formula	symmetry	system	functional	remark	electron affinity [eV]	experiment
(100)-oriented MgTiO3 surface	C2/m, monoclinic	film 12.7 angstroms in thickness	PBE+U	-	3.69	-
WS2	-	sheet	GGA-PBE	-	3.57	-
W2S3Se	Pmn21, orthorhombic	nanosheet, thickness of 2 layers	PBE+D3(BJ)	doubtful	3.54	-
(11-20)-oriented InAlNSb surface	P3m1, trigonal	film 3.9 angstroms in thickness	GGA-PBE	-	3.51	-
(001)-oriented B1 BaSe surface	-	film 10.0 angstroms in thickness	r2SCAN+D3(BJ)	-	2.06	BaSe (cubic, Fm-3m): electron affinity 0.95 eV (298 K)
Ti3SnS8	P-3m1	sheet, 1 layer	r2SCAN+rVV10	-	6.33	-
(110)-oriented zinc blende ZnTe surface	-	film 8.7 angstroms in thickness	GGA-PBE	-	3.49	ZnTe (F-43m): electron affinity 3.53 eV
Zr2N2O	-	film, in (001) orientation,, thickness: approx. 8 Å, indexing: ordered cell	GGA-PBEsol	-	3.74	-
(100)-oriented ferroelectric orthorhombic HfO2 surface	-	film 10.4 angstroms in thickness	GGA-PBEsol	doubtful: a label or description may not fit the structure that was computed	3.08	HfO2 (phase not stated): electron affinity 2.7 eV
(110)-oriented ZnO surface	F-43m, cubic	film 9.8 angstroms in thickness	GGA-PBE	-	4.85	ZnO (P63mc): electron affinity 4.5 eV
2H-WTe2	-	nanosheet, 1 layer thick	rev-vdW-DF2	-	3.78	-
(11-20)-oriented InBP2 surface	R3m, rhombohedral	film 3.6 angstroms in thickness	GGA-PBEsol	-	4.23	-